First-principles data

formula & symmetry & case & functional & remark & result & experimental value \\
\hline
Pt & Fm-3m & - & DFT-PBE & - & near-Fermi-level density of states (DOS, window half-width ≈ 0.2 eV) 1.888 states/eV per atom; average electron speed at the Fermi level 4.041 10⁵ m/s; Hill shear modulus 55.81 GPa; E$_{VRH}$ 155.8 GPa; elastic modulus C$_{11}$ 307.8 GPa; elastic modulus C$_{12}$ 220.1 GPa & shear modulus = 60.9 GPa (fcc, 298 K, annealed), Young's modulus = 171 GPa (298 K, commercially pure), C11 = 346.7 GPa (fcc, 298 K), C12 = 250.7 GPa (cubic, single crystal) \\
ZrSe$_2$ & Pca2$_1$ & at p = 7.5 GPa & PET-OMAD-S (machine-learned potential) & - & volume per atom 20.6 Å³ per atom & - \\
Ba$_2$MgBr$_6$ & P$\bar{3}$m1 & - & GLLB-SC & - & calculated band gap 5.76 eV & - \\
Co2GeSi & Pmn21 & - & MACE-MPA-0 (machine-learned potential) & - & enthalpy of formation -0.37 eV per atom & - \\
K$_3$Sb$_2$Cl$_9$ & P321 & -3% equibiaxial strain in (0001) & HSE06@PBE & - & calculated smallest direct gap 3.325 eV & - \\
rhombohedral Sb & R$\bar{3}$m & -1% strain applied along the [11$\bar{2}$0] axis & DFT-PBEsol & without LO-TO splitting & maximum zone-center phonon frequency (no LO-TO splitting) 140 cm^-1 & unstrained Sb (A7 (Sb-I), R-3m): highest zone-centre phonon = 149.8 cm⁻¹ (300 K, Raman spectroscopy) \\
La$_2$IrAuSi$_2$ & Imm2 & +3% strain applied along the [100] axis & r²SCAN+rVV10 & - & calculated band gap 0.00 eV & - \\
Ba$_2$Bi & I4/mmm & - & DFT-PBEsol & - & near-Fermi-level density of states (DOS, window half-width ≈ 0.2 eV) 0.637 states/eV per atom & - \\
TiO$_2$ & P3$_1$21 & - & B3LYP & - & calculated smallest direct gap 5.327 eV & TiO2 (anatase, I41/amd): smallest direct gap = 3.98 eV (experiment quoted from earlier work) \\
ZnTiO$_3$ & Pna2$_1$ & -1.5% equibiaxial strain in (001) & PET-OMat-S+D3(BJ) (machine-learned potential) & - & volume per atom 10.0 Å³ per atom & - \\
TaTi$_2$SnSe$_8$ & P2/m & - & PBE+D3(BJ) & - & minimum first-shell distance around Sn 2.703 Å; maximum first-shell Sn–neighbour separation r$_{max}$ 2.726 Å & - \\
TiNb & Cmmm & - & optB86b-vdW & - & volume per atom 17.2 Å³ per atom & - \\
TaNb$_2$VO$_{10}$ & P$\bar{4}$ & -2.4% equibiaxial strain in (001) & DFT-PBEsol & - & lattice constant a 6.673 Å; unit cell dimension c 4.106 Å; ρ 5.247 g/cm3; mean nearest-neighbor separation 1.772 Å; minimum first-shell distance around V 1.714 Å; maximum first-shell V–neighbour separation r$_{max}$ 1.714 Å & - \\
Ni$_2$CN & P4/mmm & - & vdW-DF-C09 & - & volume per atom 8.3 Å³ per atom & - \\
CsPbIBr2 & P4/mmm & on the lattice of CsPbICl2 & DFT (r2SCAN) & - & mean nearest-neighbor separation 3.152 Å; average distance from the Br site to its 2 nearest neighbors 2.848 Å & - \\
Ag$_2$In$_2$SeTe$_3$ & C2 & -1.2% equibiaxial strain in (001) & DFT-PBEsol & - & volume per atom 31.0 Å³ per atom & - \\
Ga2NP & Cm & +0.5% uniaxial strain along [001] & PBE+D3(BJ) & - & calculated band gap 0.00 eV & - \\
theta-Al$_2$O$_3$ & - & -1% equibiaxial strain in (001) & DFT-PBEsol & - & maximum first-shell O–neighbour separation r$_{max}$ 1.984 Å; lattice strain perpendicular to the (001) planes 0.587 % & - \\
Li$_3$LaPAs & P3m1 & - & DFT (r2SCAN) & - & calculated smallest direct gap 1.235 eV & - \\
SnMgGe$_2$N$_4$ & Cm & -2.4% equibiaxial strain in (001) & DFT-PBE & doubtful: the k-points may have missed a band edge, or a crossing of bands & average electron effective mass 0.54 m₀ & - \\
CoMoGe$_2$ & P2$_1$ & -1% strain applied along the [010] axis & PET-OMAD-S (machine-learned potential) & - & volume per atom 13.7 Å³ per atom & - \\
SnSi$_2$Ge$_3$ & I$\bar{4}$m2 & +1.5% equibiaxial strain in (001) & GFN1-xTB (tight binding) & - & volume per atom 24.8 Å³ per atom & - \\
Ca$_5$Cl$_2$Br$_8$ & P4/n & - & HSE06@PBE & - & calculated band gap 5.83 eV & - \\
hexagonal close-packed Ru & - & - & DFT-PBEsol & - & near-Fermi-level density of states (DOS, window half-width ≈ 0.2 eV) 0.790 states/eV per atom & - \\